{"compound": "D022 HfAl3", "method": "vdW-DF-C09", "theoretical band gap [eV]": 0.00}
{"compound": "Au2S", "space_group": "Pn-3m", "system": "+1% biaxial strain in the (001) plane", "method": "GW (G0W0 from PBE)", "theoretical band gap [eV]": 2.42}
{"compound": "cubic BAs", "system": "+2.4% uniaxial deformation along [111]", "measured": "unstrained BAs (zincblende, F-43m): band gap = 1.82 eV", "method": "GW (G0W0 from PBE)", "theoretical band gap [eV]": 1.70}
{"compound": "rock-salt LiI", "measured": "band gap = 5.9 eV", "method": "GW (G0W0 from PBE)", "theoretical band gap [eV]": 5.91}
{"compound": "antifluorite Na2O", "method": "HSE06@PBE", "theoretical band gap [eV]": 3.48}
{"compound": "B2 YZn", "measured": "band gap = 0 eV (a metal, no gap)", "method": "r2SCAN", "theoretical band gap [eV]": 0.00}
{"compound": "half-Heusler YNiSb", "system": "+3% uniaxial deformation along [001]", "method": "WC", "theoretical band gap [eV]": 0.22}
{"compound": "Ba2NH", "space_group": "R-3m, no. 166", "system": "(0001) in-plane biaxial strain of +1%, no out-of-plane cell relaxation", "method": "HSE06@PBE", "theoretical band gap [eV]": 2.05}
{"compound": "LaScO3", "space_group": "P-6m2, no. 187", "measured": "LaScO3 (Pnma): band gap = 6.0 eV (onset of optical conductivity)", "method": "HSEsol", "theoretical band gap [eV]": 2.84}
{"compound": "Si4GeC3", "space_group": "P-43m, no. 215", "method": "PBE", "theoretical band gap [eV]": 0.00}
{"compound": "B2 CoAl", "system": "-1% uniaxial deformation along [001]", "measured": "unstrained CoAl (Pm-3m): band gap = 0 eV (metallic, no gap)", "method": "LDA", "theoretical band gap [eV]": 0.00}
{"compound": "rock-salt CaTe", "space_group": "Fm-3m, no. 225", "system": "at 0.5 GPa", "measured": "CaTe (Fm-3m) at ambient pressure: optical gap = 4.1 eV", "method": "HSE06@PBE", "theoretical band gap [eV]": 2.28}
{"compound": "3C-SiC", "space_group": "F-43m, no. 216", "measured": "band gap = 2.2 eV (3C, bulk)", "method": "GW (G0W0 from PBE)", "theoretical band gap [eV]": 2.23}
{"compound": "PbTiO3", "space_group": "P4mm", "system": "+2% biaxial strain in the (001) plane", "method": "r²SCAN0", "theoretical band gap [eV]": 3.89}
{"compound": "antifluorite Na2Te", "method": "r²SCANh", "theoretical band gap [eV]": 3.18}
{"compound": "AgCuAl3", "space_group": "P3m1, no. 156", "method": "LDA", "theoretical band gap [eV]": 0.00}